SnPbS2 (Amm2, no. 38) (-0.5% biaxial strain in the (001) plane) was studied in RS-DDH, where its calculated Eg (direct) equals 1.079 eV. Zn4Ba2Si3GeO14 (Pm, no. 6) was studied in DD-PBE0, where its calculated Eg (direct) equals 6.631 eV. InBr (Cmcm) (-4.5% biaxial strain in the (010) plane) was studied in r²SCAN, where its calculated Eg (direct) equals 1.443 eV. Experimentally, unstrained InBr (Cmcm) has a smallest direct gap of 2.33 eV (2 K, polarised reflection). YWN3 (Pmc21) was studied in RS-DDH, where its calculated Eg (direct) equals 2.645 eV and its median of the energy distribution of optical transitions equals 5.899 eV. Within WC, ZnNa2SiTe4 (I-4, no. 82) is found to have a calculated Eg (direct) of 1.667 eV. Within r²SCAN, TiBaO3 (Pm-3m, no. 221) (at 12 GPa) is found to have a calculated Eg (direct) of 2.379 eV. In experiments on TiBaO3 (Pm-3m) at ambient pressure, the band gap is 3.41 eV (thermal gap from high-temperature equilibrium conductivity (above 600 C), conductivity minimum vs PO2). Within LDA, Zn5MgSe2Te4 (P3m1, no. 156) (+2.25% uniaxial strain along [1-100], other dimensions held) is found to have a calculated Eg (direct) of 0.478 eV. Au8SF6 (R-3, no. 148) was studied in HSE12s, where its calculated Eg (direct) equals 1.083 eV. Within CAM-B3LYP, CS2 (Cmce, no. 64) is found to have a calculated Eg (direct) of 7.064 eV and a median of the energy distribution of optical transitions of 8.491 eV. CH6N3O4Re (P-1, no. 2) (at 4 GPa) was studied in DD-RSH-CAM+SOC, where its calculated Eg (direct) equals 6.197 eV and its median of the energy distribution of optical transitions equals 11.56 eV. Fe2ZrGe (Fm-3m, no. 225) was studied in PBEsol (remark: doubtful: the gap is so narrow that the bands may be crossed or inverted), where its calculated Eg (direct) equals 0.137 eV. HfCdN2 (I4_1/amd, no. 141) was studied in LDA, where its calculated Eg (direct) equals 1.865 eV. Within HSE06, AuRb3Ge4 (Pmmn, no. 59) is found to have a calculated Eg (direct) of 1.566 eV. Within B3LYP, BaGe3O4 (P-62c, no. 190) (+1.6% biaxial strain in the (10-10) plane) is found to have a calculated Eg (direct) of 3.732 eV. TaCoSr2O6 (Fm-3m, no. 225) was studied in HSE06, where its calculated Eg (direct) equals 3.756 eV and its median of the energy distribution of optical transitions equals 9.004 eV. Within PBEsol, wurtzite ZnTe (-2.4% biaxial strain in the (10-10) plane, other dimensions held) is found to have a calculated Eg (direct) of 1.400 eV. Measurements on ZnTe (P63mc) find a band gap of 2.3 eV (nanostructure, micro-photoluminescence of single nanowires at room temperature). Within HSE06, Mg3CdBeSeTe4 (Cm) is found to have a calculated Eg (direct) of 2.387 eV. Within rSCAN, Kr (Fm-3m, no. 225) is found to have a calculated Eg (direct) of 8.022 eV. In experiments on Kr (solid, Fm-3m), the band gap is 11.7 eV. Within HSE06, AlInCu2O4 (P2/m, no. 10) (+0.5% biaxial strain in the (100) plane) is found to have a calculated Eg (direct) of 2.187 eV. Cs2SiF6 (Fm-3m, no. 225) was studied in RS-DDH, where its calculated Eg (direct) equals 12.53 eV. Within HSE06+D3, Be2F3I (Cm, no. 8) (+1.5% uniaxial strain along [010], other dimensions held) is found to have a calculated Eg (direct) of 6.046 eV, an E(ε) − E(0) of 1.172 meV atom⁻¹ and a σ (uniaxial, tension positive) of 1.536 GPa. Within HSE06, Sr3GeO (Pnma) (remark: doubtful: the k-mesh, or the interpolation on it, may be too coarse) is found to have a calculated Eg (direct) of 0.860 eV. Within HSE06, Cu4P3S4 (P-1, no. 2) (-0.8% biaxial strain in the (001) plane) is found to have a calculated Eg (direct) of 2.249 eV. HgHfS2 (R-3m, no. 166) was studied in HSE06, where its calculated Eg (direct) equals 0.811 eV.